Computed values

- MnRhP4 in P2/m: r²SCAN density of states within about 0.2 eV of the Fermi level 0.259 states/eV per atom, spin polarisation near the Fermi level -39.91 %, largest spin moment on one atom 0.279 μB
- (110)-oriented CsCl-type potassium chloride surface, 16.3 Å slab: PBE+D4 electron affinity 1.31 eV [experiment: KCl (Fm-3m): electron affinity = 0.6 eV (published photoelectric threshold minus luminescence-excitation gap)]
- MgPbO2 in P4mm: r²SCAN+rVV10 volume 17.5 Å³ per atom
- lithium metasilicate (Li2SiO3) in Cmc21, (110) facet, 9.2 Å slab: HSE06@PBE ionization potential 8.16 eV
- (010)-oriented ordered Hf0.5Ti0.5Si surface in Pmc21, 10.2 Å slab: PBEsol surface energy 2.63 J/m²
- Ga2NAs in R3m: PBEsol density of states within about 0.2 eV of the Fermi level 0.130 states/eV per atom
- MoReSn2S8 in P3m1: LDA density of states within about 0.4 eV of the Fermi level 0.249 states/eV per atom
- BAlSb2 in P-4m2, Zn substituting for B, 12.5% Zn: PBE calculated gap between filled and empty levels 0.000 eV
- tausonite (STO), vanadium atom occupying a Ti lattice site, 25% V-doped: LDA (remark: doubtful: the moment doesn't fit the electron count, so bands are partly filled on this k-mesh) net spin moment of the cell 0.719 μB, largest spin moment on one atom 0.497 μB
- (11-20)-oriented CdZn4S4Se surface in R3m, 5.9 Å slab: PET-OMAD-S (machine-learned potential) surface energy 0.41 J/m²
- (11-20)-oriented 9R lithium metal surface in R-3m, 7.7 Å slab: PBEsol mean distance to the nearest neighbour 2.974 Å, distance between the film's outermost nuclei 6.408 Å, shortest distance between two atoms 2.955 Å
- FeCoB in Pbcm: MACE-MPA-0 (machine-learned potential) lowest optical phonon at the zone centre (negative if imaginary) 141.3 cm⁻¹
- (100)-oriented matlockite-type BaFCl surface in P4/nmm, 4.4 Å slab: HSE06@PBE calculated smallest direct gap 6.966 eV
- BiVP2Br2 in Pm, neutral Br vacancy (Vac(Br)) (2-fold site), 24-site supercell, all Δμ = 0 relative to the elemental phases: PBE+D3(BJ) formation energy 1.69 eV
- ordered Zr0.5Ti0.5O2 in C2/m: SevenNet-0 (machine-learned potential) formation energy -3.21 eV per atom [experiment: ZrTiO4 (alloy, Pbcn): formation enthalpy = -2024 kJ/mol (298.15 K, oxide-melt solution calorimetry)]
- CrFe2Al in Fm-3m, (110) surface, 7.9 Å film: PBE (remark: doubtful) density of states within about 0.2 eV of the Fermi level 0.950 states/eV per atom, spin polarisation near the Fermi level -45.93 %, largest spin moment on one atom 1.893 μB
- (001)-oriented monoclinic hafnia surface in P21/c, 10.3 Å slab: PET-OMAD-S (machine-learned potential) surface energy 1.61 J/m²
- hexagonal Li3P in P63/mmc, (11-20) surface, 8.5 Å film: PBE calculated smallest direct gap 0.921 eV
- (11-20)-oriented MgNiO2 surface in R-3m, 4.5 Å slab: PBE electron affinity 3.56 eV
- PdTa2S4Se2 in Cm: PBE+D3(BJ) density of states within about 0.4 eV of the Fermi level 0.179 states/eV per atom
- Hg2GeO4 in Fddd, free-standing 2D crystal, 1-layer slab: PBE+D3(BJ) electron affinity 4.39 eV
- AlBNAs in P-6m2: LDA volume 14.9 Å³ per atom
- Ga4Te2SeS, Ge atom occupying a Ga lattice site (Ge(Ga)) (next to 1 Ga, 1 S and 2 Te) in a sheet, 6.25% Ge-doped: LDA work function 4.09 eV
- In2PBr in Pmn21, free-standing 2D crystal, 2-layer stack: PBE+D3(BJ) electron affinity 5.32 eV
- (110)-oriented TiTaC surface in Imma, 8.7 Å slab: PBEsol work function 4.09 eV
- ordered Ge0.5Si0.5O2 in P21, neutral Si vacancy (V(Si)), 24-site supercell, all Δμ = 0 relative to the elemental phases: PBEsol formation energy 15.37 eV
- (001)-oriented CrFe2 surface in Fmmm, 17.8 Å slab: PBEsol (remark: not the ground state) work function 4.82 eV
- (001)-oriented Sc2AlN3 surface in Immm, 18.3 Å slab: LAK ionization potential 3.62 eV
- CsRbCu2Hf2N4 in I-42m: PET-OMAD-S (machine-learned potential) volume 18.5 Å³ per atom
- ordered W0.5Mo0.5S2, free-standing 2D crystal: HSE06 electron affinity 3.84 eV
- CeAgCuGe2 in I-4m2: PBE lowest optical phonon at the zone centre (negative if imaginary) 44.28 cm⁻¹
- (110)-oriented TiVGe2Si2 surface in F222, 6.3 Å slab: PBE work function 4.58 eV